tetragonal Hf4Al intermetallic (I4/m) by SevenNet-0 (machine-learned potential) → V/N 21.0 Å^3/atom
orthorhombic cesium lutetium scandium fluoride (CsLuScF7) (Amm2) by r²SCAN → V/N 15.9 Å^3/atom
monoclinic Ag2HgGeTe2Se2 (C2) by r²SCAN → V/N 29.1 Å^3/atom
rhombohedral GaGeSb (R-3m) by GGA-PBEsol → V/N 26.7 Å^3/atom
BaCaTe2 (R-3m) by optB88-vdW → V/N 37.6 Å^3/atom
tetragonal niobium sulfide (Nb3S2) (I4/mmm) by HSE06+D3(BJ) (remark: doubtful: this method may have relaxed the cell to another structure than the given one) → V/N 15.5 Å^3/atom
orthorhombic NbGa intermetallic (Cmmm) by LDA → V/N 15.7 Å^3/atom
orthorhombic InGaB2N4 (Amm2) by GGA-PBEsol → V/N 9.2 Å^3/atom
orthorhombic iridium boride (IrB) (Cmcm) by optB88-vdW → V/N 11.6 Å^3/atom
trigonal TiMo3S6Te2 (P3m1), under biaxial strain of -1.5% in the (0001) plane by LDA → V/N 18.5 Å^3/atom
triclinic AgAlSiTeSe3 (P1) by LDA → V/N 24.3 Å^3/atom
orthorhombic yttrium gallium oxide (Y3GaO6) (Cmc21), P = 8 GPa by N12 → V/N 12.3 Å^3/atom
Pb4SSeTe2 (R3m) by BLYP → V/N 34.2 Å^3/atom
monoclinic Sr2N2Cl (C2/c), under biaxial strain of -1% in the (001) plane by GGA-PBEsol → V/N 19.0 Å^3/atom
MgSnHg2S4 (Cm) by r²SCAN → V/N 24.0 Å^3/atom
MgNi3S4 (P-43m) by LDA → V/N 15.8 Å^3/atom
Zn4SSe2Te (Amm2) by r²SCAN → V/N 23.3 Å^3/atom
orthorhombic ZrPtZn2 intermetallic (Cmcm) by MACE-MPA-0 (machine-learned potential) (remark: doubtful: it relaxed to a cell whose proportions differ from the given one's by over 8%) → V/N 17.0 Å^3/atom
CaMo2O5 (P21/m), -1.5% biaxial strain in the (100) plane by HSE03 → V/N 12.8 Å^3/atom
cubic cesium barium mercury antimonide (CsBaHgSb) (F-43m) by PET-MAD-S 1.6+D3(BJ) (machine-learned potential) → V/N 39.5 Å^3/atom
L10 NiPt (P4/mmm) by HSEsol → V/N 13.1 Å^3/atom
rhombohedral CsICl6 (R-3m) by GGA-PBEsol → V/N 32.0 Å^3/atom
monoclinic ordered Mo0.25W0.75 (P2/m) by optB88-vdW → V/N 16.1 Å^3/atom
half-Heusler ScPtSb by WC → V/N 21.0 Å^3/atom
cubic sodium scandium oxide (Na3ScO3) (Pm-3m) by r2SCAN0 → V/N 12.5 Å^3/atom
In7As2Sb5 (R3m), -1.5% uniaxial strain along [11-20] by PET-MAD-S 1.6 (machine-learned potential) → V/N 32.8 Å^3/atom
zinc-blende ZnS, -1% axial strain in the [001] direction by Stillinger-Weber (force field) → V/N 19.7 Å^3/atom; vs measured: unstrained ZnS (F-43m): volume 19.09 Å³/atom (diffraction)
trigonal Hf2TiSe3Te3 (P3m1), P = 1.5 GPa by rev-vdW-DF2 → V/N 25.9 Å^3/atom
Ag2HgGeS3Te (Cm), -1.5% biaxial strain in the (001) plane by SevenNet-0 (machine-learned potential) → V/N 25.8 Å^3/atom
cubic chromium manganese cobalt silicide (CrMnCoSi) (F-43m) by SevenNet-0 (machine-learned potential) → V/N 11.3 Å^3/atom
monoclinic Cu2HgSnSTe3 (Cm), P = 1.5 GPa by HSEsol → V/N 26.3 Å^3/atom
hexagonal lanthanum palladium copper germanide (La2PdCuGe2) (P-6m2) by GGA-PBEsol → V/N 21.9 Å^3/atom